Calculations on LaY3Si4 (Cm) (Cm order with 39% unlike pairs) with PET-OMAD-S (machine-learned potential) yield an energy relative to the Amm2 order with 39% unlike pairs of -12.48 meV/atom.

With WC, we obtain for Pt3AgZn2 (P4/mmm) a density of states within about 0.2 eV of the Fermi level of 0.295 states/eV per atom.

Calculations on Kr (Fm-3m) (at 2 GPa) with DFT (LDA) (remark: doubtful) yield a hole mass (harmonic mean over directions) of 1.062 m_e.

With DFT-PBEsol, we obtain for Al5As4P (I-4) a lowest optical phonon at the zone centre (negative if imaginary) of 110.6 cm⁻¹.

With DFT-r2SCAN, we obtain for Ga2Al5P4As3 (R3m) a mean electron effective mass of 0.34 m_e.

With DFT-PBEsol, we obtain for AlCo (Pnma) a formation energy of -0.4 eV/atom. In the lab, AlCo (Pm-3m) shows a formation enthalpy of -26.4 kcal/mol (298 K).

Calculations on Ba3Mn2FeO9 (P3m1) with PBEsol+DMFT yield a largest lasting moment of a d shell in the paramagnet of 3.794 μB and a largest instantaneous moment of a d shell of 3.947 μB.

Calculations on Cu2GeSe3 (Cmc2_1) (-0.5% biaxial strain in the (010) plane) with DFT-HSE06 yield a computed smallest direct gap of 0.968 eV, an energy relative to the unstrained cell of 0.388 meV/atom and a mean in-plane stress, positive in tension of -0.573 GPa. As measured, unstrained Cu2GeSe3 (Imm2) has a band gap of 0.78 eV (direct).

With DFT-PBEsol, we obtain for cubic perovskite LaFeO3 a net magnetic moment of 0.5 μB/atom. Experimentally, LaFeO3 (orthorhombic perovskite, Pnma) has a saturation moment per atom of 0.0088 μB (single crystal, in a saturating field, weak ferromagnetic moment of canted antiferromagnet).

Calculations on Sn4CSi3 (Amm2) (-1% biaxial strain in the (001) plane) with DFT-r2SCAN yield a longest distance from C to its first shell of neighbours of 2.371 Å and a strain normal to the (001) plane of 0.893 %.

With PET-OMat-S (machine-learned potential), we obtain for Rb2HfCl4Br2 (C2/m) a volume of 34 Å³/atom.

Calculations on La5As4Bi (I4/mmm) with SevenNet-0 (machine-learned potential) yield a formation energy of -1.4 eV/atom.

With DFT-r2SCAN, we obtain for BaCd2P2 (P-3m1) (+3% biaxial strain in the (11-20) plane) a volume of 27 Å³/atom.

With HSE06+D3, we obtain for SbAlBr6 (C2/m) a computed band gap of 3.7 eV.

With DFT-r2SCAN, we obtain for Fe4InGaN2 (P-6m2) (remark: doubtful) a lowest optical phonon at the zone centre (negative if imaginary) of 62.17 cm⁻¹.

Calculations on Hf4NbS8Te2 (P3m1) with DFT-PBEsol yield a density of states within about 0.4 eV of the Fermi level of 0.304 states/eV per atom.

With SOGGA, we obtain for SrGaSiH (P3m1) (+1.2% biaxial strain in the (10-10) plane) a lowest optical phonon at the zone centre (negative if imaginary) of 130.3 cm⁻¹.

With DFT-PBEsol, we obtain for TbCuAs2 (P4/nmm) (-0.75% biaxial strain in the (001) plane) a volume of 18 Å³/atom. In experiments on unstrained TbCuAs2 (P4/nmm), the volume is 18.83 Å³/atom (293 K, diffraction).

Calculations on AgNaTa2O6 (Amm2) with DFT-PBEsol yield a formation energy of -2.4 eV/atom.

With DFT (LDA), we obtain for Heusler NbCo2Al (-0.5% uniaxial strain along [001]) a density of states within about 0.2 eV of the Fermi level of 0.731 states/eV per atom, a mean Fermi velocity of 2.290 10⁵ m/s, a spin polarisation near the Fermi level of 2.81 % and a largest spin moment on one atom of 0.822 μB. In the lab, unstrained NbCo2Al (Fm-3m) shows an ordered moment of 0.67 μB (for Co).

With PET-OMat-S (machine-learned potential), we obtain for NiPtAg12 (P-1) a lowest optical phonon at the zone centre (negative if imaginary) of 50.90 cm⁻¹.

Calculations on BaPtCdGa2 (I-4m2) with DFT-PBEsol yield a density of states within about 0.2 eV of the Fermi level of 0.670 states/eV per atom.

Calculations on Nb4Mo3Ir2 (P-3m1) with DFT-HSE06 (remark: doubtful: it includes the strain energy of another functional's geometry) yield a formation energy of -0.3 eV/atom.

With DFT-PBEsol, we obtain for Rh2Pt2Cu3 (C2/m) a formation energy of 0.0 eV/atom.

Calculations on Sc6O6SeS2 (P-31m) with MACE-MPA-0 (machine-learned potential) yield a volume of 14 Å³/atom.

With DFT-r2SCAN, we obtain for Pt4Te (P-42_1c) (on the lattice of Pt4Se) a mean distance to the nearest neighbour of 2.589 Å and a mean distance from the Te site to its 8 nearest neighbours of 2.592 Å.

Calculations on Cu2GeTe3 (Imm2) (at 2 GPa) with WC yield a computed band gap of 0.0 eV.

Calculations on Si3Nb4N7 (R-3m) (at 6 GPa) with DFT-PBEsol yield a density of states within about 0.4 eV of the Fermi level of 0.386 states/eV per atom.

Calculations on NbNiSi (Imma) with optB88-vdW yield a density of states within about 0.2 eV of the Fermi level of 0.675 states/eV per atom.

Calculations on AgCuIn2S4 (I-42m) with DFT-PBEsol yield an elastic constant C44 of 29.28 GPa, a Poisson's ratio (Hill average) of 0.364, a longitudinal speed of sound in a polycrystal of 4.453 km/s, a transverse speed of sound in a polycrystal of 2.060 km/s and an elastic Debye temperature of 245.8 K.

Calculations on NbW3Mo (Fmm2) (+1% uniaxial strain along [010]) with DFT-PBEsol yield a volume of 16 Å³/atom.

With DFT-PBEsol, we obtain for CoPt6Sn (P4/mmm) (+1% biaxial strain in the (001) plane) a net magnetic moment of 0.4 μB/atom.